compound  space group  experimental value  method  remark  result
BiTaO4  Cmmm  -  GGA-PBE  -  average high-frequency dielectric constant 6.708; mean long-wavelength refractive index 2.590
TiO2  P63/mmc  TiO2 (anatase, I41/amd): refractive index 2.52 (powder, pigment); TiO2 (rutile, P42/mnm): electronic permittivity 7, size of the birefringence 0.287 (visible)  GGA-PBEsol  -  average high-frequency dielectric constant 3.209; mean long-wavelength refractive index 1.791; Δn (ne − no) 0.008
MgZn4O5  Imm2  -  GGA-PBEsol  doubtful  average high-frequency dielectric constant 4.660; mean long-wavelength refractive index 2.159
NaLi2N3C3O3  Cm  -  GGA-PBE  -  average high-frequency dielectric constant 2.339; mean long-wavelength refractive index 1.530
YScInN3  P3m1  -  GGA-PBEsol  -  average high-frequency dielectric constant 9.520
NaC  Immm  -  r²SCAN  -  average high-frequency dielectric constant 2.523; mean long-wavelength refractive index 1.588
HfTi2Si3C6  P31m  -  GGA-PBE  doubtful  average high-frequency dielectric constant 12.99; mean long-wavelength refractive index 3.604
Cs2PbGeCl6  Fm-3m  -  r²SCAN  -  average high-frequency dielectric constant 4.494; mean long-wavelength refractive index 2.120; Δn (ne − no) 0.000
Ti4Co4SbAs3  P-43m  -  GGA-PBE  doubtful  average high-frequency dielectric constant 19.90; mean long-wavelength refractive index 4.461
ScAlO3  R3c  -  GGA-PBEsol  -  average high-frequency dielectric constant 4.242; mean long-wavelength refractive index 2.060; Δn (ne − no) -0.065
K2AlInTe4  I-42m  -  PBEsol+D3(BJ)  -  average high-frequency dielectric constant 8.065; mean long-wavelength refractive index 2.840
Na3LiF4  Pm-3m  -  GGA-PBEsol  -  average high-frequency dielectric constant 1.931; mean long-wavelength refractive index 1.390; Δn (ne − no) 0.000
ScGa2N3  Cmc21  -  GGA-PBEsol  -  average high-frequency dielectric constant 6.236; mean long-wavelength refractive index 2.497
rock-salt NaF  -  electronic permittivity 1.75 (low temperature), refractive index 1.327 (298 K)  GGA-PBEsol  -  average high-frequency dielectric constant 1.895; mean long-wavelength refractive index 1.377; Δn (ne − no) 0.000
MgZn3Te4  P-43m  -  GGA-PBE  doubtful  average high-frequency dielectric constant 8.059
Al3BN4  P-43m  -  PBEsol+D3(BJ)  -  average high-frequency dielectric constant 4.912
Si6SnGe5  P31m  -  r²SCAN  doubtful  average high-frequency dielectric constant 13.22; mean long-wavelength refractive index 3.636
Sr2HfTiO6  I4/m  -  GGA-PBEsol  -  average high-frequency dielectric constant 5.251
Cd4SeS3  P-43m  CdSe0.25S0.75 (alloy, P63mc): refractive index 2.32 (film, transmission)  GGA-PBEsol  doubtful  average high-frequency dielectric constant 7.072; mean long-wavelength refractive index 2.659
CaPbTi2O6  Pmm2  -  GGA-PBEsol  -  average high-frequency dielectric constant 5.791
Sr4H4Br3Cl  I4mm  -  GGA-PBE  -  average high-frequency dielectric constant 3.764; mean long-wavelength refractive index 1.940; Δn (ne − no) -0.001
B3 BeSe  -  electronic permittivity 6.1  PW91  -  average high-frequency dielectric constant 6.022; mean long-wavelength refractive index 2.454; Δn (ne − no) 0.000
LaYGa2O6  R32  -  GGA-PBE  -  average high-frequency dielectric constant 4.828; mean long-wavelength refractive index 2.197; Δn (ne − no) -0.078
Mg2PCl  P-6m2  -  GGA-PBEsol  doubtful  average high-frequency dielectric constant 5.302; mean long-wavelength refractive index 2.303